## BaSr2WO6 in P21/c, monoclinic
r2SCAN results
shear modulus G: 44.9 GPa
tensile modulus: 117 GPa
Poisson ratio: 0.31
crystallographic density Dx: 6.27 g/cm^3
bulk modulus (K): 99.2 GPa
universal anisotropy: 0.33

## Mg3Rh3In2 in Pmmm, orthorhombic
r2SCAN results
shear modulus G: 50.9 GPa
tensile modulus: 132 GPa
Poisson ratio: 0.30
crystallographic density Dx: 7.59 g/cm^3
bulk modulus (K): 110 GPa
universal anisotropy: 2.1

## Er5Ni3Al3Ge4 in Pmmn, orthorhombic
r2SCAN results
shear modulus G: 74.1 GPa
tensile modulus: 181 GPa
Poisson ratio: 0.22
crystallographic density Dx: 8.53 g/cm^3
bulk modulus (K): 109 GPa
universal anisotropy: 0.22

## SrZnB2O5 in C2, monoclinic
r2SCAN results
shear modulus G: 31.0 GPa
tensile modulus: 80.8 GPa
Poisson ratio: 0.30
crystallographic density Dx: 3.97 g/cm^3
bulk modulus (K): 63.3 GPa
universal anisotropy: 2.7

## C10H10BrNS in P-1, triclinic
r2SCAN+rVV10 results
shear modulus G: 4.6 GPa
tensile modulus: 12.3 GPa
Poisson ratio: 0.33
crystallographic density Dx: 1.73 g/cm^3
bulk modulus (K): 11.8 GPa
universal anisotropy: 2.5

## Sr2CuAg in P21/m, monoclinic
r2SCAN results
shear modulus G: 15.3 GPa
tensile modulus: 39.3 GPa
Poisson ratio: 0.28
crystallographic density Dx: 4.81 g/cm^3
bulk modulus (K): 29.6 GPa
universal anisotropy: 0.37

## Sr7Sn3N2 in Cmmm, orthorhombic
r2SCAN results
shear modulus G: 30.8 GPa
tensile modulus: 73.8 GPa
Poisson ratio: 0.20
crystallographic density Dx: 4.74 g/cm^3
bulk modulus (K): 40.5 GPa
universal anisotropy: 0.09

## AgAu7 in Fm-3m, cubic
r2SCAN results
shear modulus G: 21.4 GPa
tensile modulus: 61.2 GPa
Poisson ratio: 0.43
crystallographic density Dx: 17.6 g/cm^3
bulk modulus (K): 148 GPa
universal anisotropy: 1.3

## Ta2Ru3Al in P4/mmm, tetragonal
r2SCAN results
shear modulus G: 96.9 GPa
tensile modulus: 257 GPa
Poisson ratio: 0.33
crystallographic density Dx: 12.8 g/cm^3
bulk modulus (K): 250 GPa
universal anisotropy: 0.24

## TaN in I41md, tetragonal
r2SCAN results
shear modulus G: 270 GPa
tensile modulus: 648 GPa
Poisson ratio: 0.20
crystallographic density Dx: 15 g/cm^3
bulk modulus (K): 358 GPa
universal anisotropy: 0.04
experiment: TaN (hcp): Young's modulus 575.6 GPa; TaN (hexagonal): density 14.36 g/cm³ (X-ray density); TaN (phase not stated): bulk modulus 288 GPa

## TlIn3S5 in C2/m
r2SCAN results
shear modulus G: 16.8 GPa
tensile modulus: 43.8 GPa
Poisson ratio: 0.31
crystallographic density Dx: 5.38 g/cm^3
bulk modulus (K): 35.5 GPa
universal anisotropy: 1.4

## SrCu2AlSi in Imm2, orthorhombic
r2SCAN results
shear modulus G: 45.8 GPa
tensile modulus: 115 GPa
Poisson ratio: 0.26
crystallographic density Dx: 4.92 g/cm^3
bulk modulus (K): 79.5 GPa
universal anisotropy: 0.39

## Sc2CuAu in Fm-3m, cubic
r2SCAN results
shear modulus G: 43.6 GPa
tensile modulus: 115 GPa
Poisson ratio: 0.32
crystallographic density Dx: 7.97 g/cm^3
bulk modulus (K): 108 GPa
universal anisotropy: 0.41

## diaspore (AlO(OH))
r2SCAN results
shear modulus G: 121 GPa
tensile modulus: 289 GPa
Poisson ratio: 0.19
crystallographic density Dx: 3.38 g/cm^3
bulk modulus (K): 151 GPa
universal anisotropy: 0.18
experiment: shear modulus 117.2 GPa (by Brillouin spectroscopy, on a single crystal), density 3.4 g/cm³ (diaspore), bulk modulus 145.3 GPa (ultrasonics by Haussühl)

## Y5MgZn6 in Immm, orthorhombic
r2SCAN results
shear modulus G: 37.4 GPa
tensile modulus: 93.5 GPa
Poisson ratio: 0.25
crystallographic density Dx: 5.47 g/cm^3
bulk modulus (K): 62.2 GPa
universal anisotropy: 0.33

## colquiriite-type LiSrAlF6
r2SCAN results
shear modulus G: 31.9 GPa
tensile modulus: 82.4 GPa
Poisson ratio: 0.29
crystallographic density Dx: 3.43 g/cm^3
bulk modulus (K): 65.9 GPa
universal anisotropy: 1.8
experiment: Young's modulus 109 GPa (trigonal, 300 K), density 3.45 g/cm³ (trigonal, 300 K)

## hexagonal Bi2Ge2Te5 in P-3m1, trigonal
r2SCAN+rVV10 results
shear modulus G: 24.4 GPa
tensile modulus: 59.4 GPa
Poisson ratio: 0.22
crystallographic density Dx: 7.14 g/cm^3
bulk modulus (K): 33.9 GPa
universal anisotropy: 1.2
experiment: density 7.28 g/cm³ (trigonal, 87 K, from X-ray cell)

## KPdPS4 in P42/mnm, tetragonal
r2SCAN+rVV10 results
shear modulus G: 7.3 GPa
tensile modulus: 19.4 GPa
Poisson ratio: 0.34
crystallographic density Dx: 2.65 g/cm^3
bulk modulus (K): 18.0 GPa
universal anisotropy: 5.7

## U2V2O11 in P21/c, monoclinic
r2SCAN results
shear modulus G: 21.3 GPa
tensile modulus: 54.5 GPa
Poisson ratio: 0.28
crystallographic density Dx: 5.18 g/cm^3
bulk modulus (K): 18.9 GPa
universal anisotropy: 8.0
experiment: U2V2O11 (monoclinic): density 5.6 g/cm³ (experimental density)

## Rb3CuCl5 in Ibam
r2SCAN+rVV10 results
shear modulus G: 9.4 GPa
tensile modulus: 23.7 GPa
Poisson ratio: 0.26
crystallographic density Dx: 3.12 g/cm^3
bulk modulus (K): 16.5 GPa
universal anisotropy: 0.46

## MgZrZnIn in Pmmm, orthorhombic
r2SCAN results
shear modulus G: 57.8 GPa
tensile modulus: 141 GPa
Poisson ratio: 0.22
crystallographic density Dx: 6.27 g/cm^3
bulk modulus (K): 83.5 GPa
universal anisotropy: 0.31

## Ca2Fe2O7 in Imma, orthorhombic
r2SCAN+U results
shear modulus G: 89.4 GPa
tensile modulus: 223 GPa
Poisson ratio: 0.25
crystallographic density Dx: 4.16 g/cm^3
bulk modulus (K): 147 GPa
universal anisotropy: 0.12

## SnW3(PO4)6 in P1, triclinic
r2SCAN+U results
shear modulus G: 39.6 GPa
tensile modulus: 96.3 GPa
Poisson ratio: 0.22
crystallographic density Dx: 4.35 g/cm^3
bulk modulus (K): 55.3 GPa
universal anisotropy: 2.0

## Ca3Zn9Al2 in Immm, orthorhombic
r2SCAN results
shear modulus G: 34.1 GPa
tensile modulus: 86.7 GPa
Poisson ratio: 0.27
crystallographic density Dx: 4.95 g/cm^3
bulk modulus (K): 62.4 GPa
universal anisotropy: 1.5